Computed values

La₈O₃₂V₇W (P1) was studied in DFT (PBEsol) (remark: the magnetic order is undecided), where its total magnetic moment per atom equals 0.02 μ_B/atom.

Ca₄N₄Zr (P-1) was studied in HSE06 hybrid DFT, where its calculated smallest direct gap equals 2.27 eV.

chalcopyrite GeP₂Zn was studied in HSE06 hybrid DFT, where its calculated smallest direct gap equals 2.04 eV and its calculated SOC-corrected band gap equals 1.87 eV. In the lab, it shows a smallest direct gap of 2.39 eV (300 K, reflectance spectra) and a band gap of 2.05 eV (experimental pseudodirect gap quoted from Landolt-Börnstein).

Within r²SCAN+rVV10, Ge₃SbTe₅Tl (Cm) is found to have a formation enthalpy of -0.10 eV per atom.